| crystal | space group | system | theory | remark | result | experiment |
|---|---|---|---|---|---|---|
| aluminum niobium oxide AlNbO4 | Pbcn, orthorhombic | (010) surface, 16.9 Å film | r2SCAN+rVV10 | - | conduction band minimum below the vacuum level 4.00 eV | - |
| indium aluminum antimonide InAl4Sb5 | Imm2, orthorhombic | - | GGA-PBE | - | length of lattice vector a 4.463 Å; cell length b 22.30 Å; lattice constant c 6.304 Å; mass density 4.402 g/cc; average nearest-neighbor distance 2.710 Å; minimum distance between any two atoms 2.693 Å | - |
| ZrO2 | P42/nmc | (100) surface, 3.6 Å film | GGA-PBEsol | - | IP 6.16 eV | - |
| Ga3PAs2 | P3m1, trigonal | Ge at the P position (GeP), under +0.5% of biaxial strain in the (0001) plane ({111} on the underlying cubic axes), 1 in 4 | r²SCAN | doubtful: it includes the strain energy of another functional's geometry | substitution energy 1.55 eV | - |
| zircon-type ThSiO4 | - | - | r2SCAN+D3(BJ) | - | static dielectric constant κ 12.3 | - |
| Al6Sb2PAs3 | P31m | - | GGA-PBEsol | - | ΔE_f -0.32 eV atom⁻¹ | - |
| In2AlP3 | Cc | (010) surface, 12.2 Å film | GGA-PBEsol | - | conduction band minimum below the vacuum level 4.24 eV | - |
| TiMoFe2 intermetallic | P4/mmm, tetragonal | - | EAM (force field) | - | Voigt–Reuss–Hill shear modulus 75.59 GPa; E_VRH 196.9 GPa; elastic tensor component C11 240.7 GPa; elastic tensor component C12 134.9 GPa; elastic tensor component C13 130.7 GPa; elastic tensor component C33 222.3 GPa | - |
| HfZrS2Te2 | - | As substituting for S (next to 2 Hf and 1 Zr) in a sheet, 1 in 12 | LDA | doubtful: the k-mesh, or the interpolation on it, may be too coarse | work function Φ 5.40 eV | - |
| AlB3N2P2 | Cm, monoclinic | - | HSE06@PBE | - | calculated max. energy gap near E_F 2.511 eV; calculated E_gap (HOMO-LUMO) 2.511 eV | - |
| Ge4S2TeSe | Pm | - | rVV10 | - | bulk modulus K 28 GPa | - |
| HfSiO4 | I41/amd, tetragonal | neutral Si vacancy (VSi), 36-atom cell, from the pure elements | PET-OMat-S (machine-learned potential) | - | ΔE_f 14.59 eV | - |
| KO4Br | I41/a, tetragonal | (001) surface, 13.0 Å film | RPBE | doubtful: it includes the strain energy of another functional's geometry | surface formation energy 0.07 J m⁻² | - |
| indium gallium nitride InGaN2 | R-3m, rhombohedral | - | r²SCAN | - | calculated band gap 1.09 eV | In0.5Ga0.5N (alloy, wurtzite, P63mc): band gap 1.75 eV (film, 295 K, optical absorption) |
| ScBiSb2Te6 | Cm, monoclinic | - | LDA | - | average electron effective mass 0.36 m_e | - |
| Cu3Au-type Pd3Sn | - | (111) surface, 13.8 Å film | GGA-PBEsol | - | work function Φ 4.89 eV | - |